crystal; space group; system; functional; remark; average volume per atom [A^3/atom]; experimental value
magnesium antimonate; P-421m; -; SevenNet-0 (machine-learned potential); -; 12.0; MgSb2O6 (P42/mnm): volume 10.97 Å³/atom (diffraction)
L21 TiFe2Al; -; -; DFT-PBEsol; -; 11.9; -
magnesium pyrovanadate; C2/m; -; optB88-vdW; -; 12.4; Mg2V2O7 (P-1): volume 12.13 Å³/atom (diffraction)
dimanganese nitride; Pbcn; FM ordering; DFT-PBEsol; -; 9.3; -
Ag2ZnSiS2Te2; C2; -; DFT-PBEsol; -; 24.4; -
PbAu2SiSe4; I222; -; MACE-MPA-0 (machine-learned potential); -; 29.5; -
Fe2Rh5Si; Pbam; -; DFT-PBEsol; -; 13.0; -
LaSc3As4Se4; Pm; +0.75% biaxial strain in the (010) plane; PET-MAD-S 1.6 (machine-learned potential); -; 21.8; -
Rb2UBr6; Fm-3m; +4.5% (001) biaxial strain; DFT-PBEsol; -; 36.8; -
Hf3GaC2; P63/mmc; -; DFT-PBEsol; -; 14.7; -
CoPtTi2Si4; Pm; -; DFT-r2SCAN; -; 14.2; -
cubic perovskite SrFeO3; Pm-3m; -1% biaxial strain in the (001) plane; DFT-r2SCAN; -; 11.1; -
Ba4SiGe3N8; P-4; -; DFT-r2SCAN; -; 15.5; -
gamma-silicon nitride; -; +3% (111) biaxial strain; DFT-HSE06; -; 8.6; unstrained Si3N4 (P63/m): volume 10.42 Å³/atom (diffraction)
NaAgTa2N4; P1; -; DFT-HSE06; -; 15.2; -
MoS2; P-6m2; -; GFN1-xTB (tight binding); doubtful: it relaxed to a cell whose proportions differ from the given one's by over 8%; 18.3; MoS2 (R3m): volume 17.61 Å³/atom (diffraction)
Pd3Te8; R-3; at 8 GPa; MACE-MPA-0 (machine-learned potential); -; 23.3; -
Au2SnSe2Te; Cmc21; at 0.5 gigapascals; PET-OMat-S (machine-learned potential); -; 29.6; -
Rn; P63/mmc; -; r2SCAN+rVV10; -; 62.6; -
Be8HfZr3; Fmmm; -; r2SCAN+SOC; -; 13.5; -
HfZrTiN2; Cm; -; DFT-PBEsol; -; 13.0; -
YRuO3; Pnma; -; DFT-r2SCAN; -; 11.5; -
Mn2PdIn; F-43m; -; DFT-PBEsol; -; 15.2; -
CuC2N3; Cmcm; -; rev-vdW-DF2; -; 13.4; -